Computed values

Crystal	Symmetry	System	lab value	Functional	Remark	Result
B2 indium monotelluride	-	at 1.5 GPa	-	mBEEF	-	N(E) within ~0.2 eV of EF 0.608 states/eV per atom; mean Fermi speed 7.874 10⁵ m/s
InGaMgO4	R3m	-	-	r²SCAN	-	mean atomic volume 11.7 A^3/atom
iron monoaluminide	Pnma, #62	-	FeAl (Pm-3m): volume = 12.32 Å³/atom (diffraction)	SevenNet-0 (machine-learned potential)	-	mean atomic volume 12.4 A^3/atom
Ba4Co	Pm-3m, #221	-	-	HISS	-	mean atomic volume 48.3 A^3/atom
LuYAl6	P4/mmm, #123	-	-	PET-OMAD-S (machine-learned potential)	-	c44 61.88 GPa; Hill-averaged Poisson ratio 0.184; longitudinal sound speed in the polycrystalline material 5.527 km/s; polycrystalline shear wave velocity 3.441 km/s; Debye temperature from elastic constants 426.9 K
TiRh7	Fm-3m	+2% biaxial strain in the (110) plane	-	HSE	-	calculated energy gap 0.00 eV
CCl3F3Si	C2/m, #12	-	volume = 21.24 Å³/atom (diffraction)	rVV10	-	mean atomic volume 20.2 A^3/atom
TaIr3O8	R-3	-	-	r²SCAN	-	c33 422.4 GPa; c44 149.0 GPa; Hill-averaged Poisson ratio 0.312; longitudinal sound speed in the polycrystalline material 6.358 km/s; polycrystalline shear wave velocity 3.326 km/s; Debye temperature from elastic constants 514.6 K
MoWSi4	P4/nmm	+1% biaxial strain in the (001) plane	-	HSE	-	N(E) within ~0.4 eV of EF 0.052 states/eV per atom
ZnGaAlS4	I-4, #82	-2.4% biaxial strain parallel to (001)	-	PBEsol+D3(BJ)	-	me* 0.26 m_e
CaIn2Sb	P4/mmm	on the lattice of CaIn2Bi	-	r²SCAN	-	average nearest-neighbor distance 3.268 Å; average distance from the Sb site to its 12 nearest neighbors 3.425 Å
BeZn5S4Te2	P3m1, #156	-	-	r²SCAN	-	me* 0.19 m_e
TaAsP	P2/c	-1.6% uniaxial strain along [010]	-	r²SCAN	-	lattice parameter along the a axis 7.681 Å; unit-cell parameter b 6.618 Å; unit-cell parameter c 9.131 Å; mass density 9.430 g cm⁻³; average nearest-neighbor distance 2.513 Å; distance from phosphorus to the closest atom in its first coordination shell 2.248 Å
VCuCd2	P4/mmm, #123	in the VCuGa2 lattice	-	PBEsol+SOC	-	N(E) within ~0.2 eV of EF 0.808 states/eV per atom; highest spin moment of any atom 0.844 μB; largest magnitude of the atomic orbital moment μL 0.015 μB
Sn3GeO8	Pmmm, #47	-1% biaxial strain parallel to (010)	-	GGA-PBEsol	-	calculated energy gap 0.90 eV
Ca3Au2AgTl3	P-62m, #189	+1.5% biaxial strain parallel to (0001)	-	r²SCAN	-	out-of-plane strain ε⊥ for the (0001) orientation -1.287 %
body-centered cubic silver phosphate	-	under uniaxial strain of +1.6% in the [001] direction	-	vdW-DF3-opt2	-	calculated energy gap 0.17 eV
RbCrVCl6	P-31c	+0.5% biaxial strain in the (0001) plane	-	r2SCANh	-	calculated energy gap 1.58 eV
Ba2BiNbO6	C2/m	-	-	HSE	doubtful: it includes the strain energy of another functional's geometry	enthalpy of formation -2.56 eV atom⁻¹
TaRh2Al5	I4/mmm, #139	-	-	PET-OMat-S (machine-learned potential)	-	B0 142 GPa
Ca2BiTlS5	Cmc21, #36	at 6 GPa	-	GGA-PBEsol	doubtful	mh* (harmonic average over directions) 0.650 m_e
Ru2Co2Ni5	C2/m, #12	-	-	BEEF-vdW	doubtful: it includes the strain energy of another functional's geometry	enthalpy of formation 0.13 eV atom⁻¹
PbSnTeSe	Pmm2, #25	under uniaxial strain of -1.5% in the [100] direction	-	HSE	-	calculated direct band gap 0.262 eV; strain energy Es 1.120 meV/atom; uniaxial stress σ (positive in tension) -0.754 GPa
Al2PAs	R3m, #160	-2.4% biaxial strain parallel to (10-10), zero out-of-plane strain	-	G0W0+BSE	-	refractive index at λ = 589 nm from the Bethe–Salpeter equation 3.140
Ti3SbO2	P-3m1, #164	at 3 GPa	-	r2SCAN+SOC	-	N(E) within ~0.2 eV of EF 0.785 states/eV per atom
zirconium ditelluride	P63mc, #186	-	-	HSE06+D3(BJ)	-	c33 64.81 GPa; c44 17.61 GPa; Hill-averaged Poisson ratio 0.221
Nb2Ni2Zn3	C2/m, #12	-	-	r²SCAN	-	enthalpy of formation -0.16 eV atom⁻¹
Y2Cu2O5	P42/m, #84	-	-	PET-OMat-S (machine-learned potential)	-	G_Hill 44.56 GPa; Young's modulus (Voigt–Reuss–Hill average) 121.0 GPa; c11 222.2 GPa; c12 97.65 GPa; c13 77.78 GPa; c33 343.4 GPa
V2TiReS8	Pmm2, #25	Pmm2 ordered phase, 0% dissimilar pairs	-	r2SCAN+D3(BJ)	-	magnetic moment per atom 0.17 μ_B/atom
Mn3Co4Ga	I4/mmm, #139	-	-	r²SCAN	-	mean atomic volume 11.5 A^3/atom
VRe2	Fd-3m, #227	-	-	MACE-MPA-0 (machine-learned potential)	-	G_Hill 112.5 GPa; Young's modulus (Voigt–Reuss–Hill average) 299.1 GPa; c11 409.7 GPa; c12 232.7 GPa; c44 132.1 GPa; Hill-averaged Poisson ratio 0.329
C10H14O4Pt	P-1, #2	-	-	r2SCAN+rVV10	-	maximum first-shell Pt–neighbour separation r_max 1.987 Å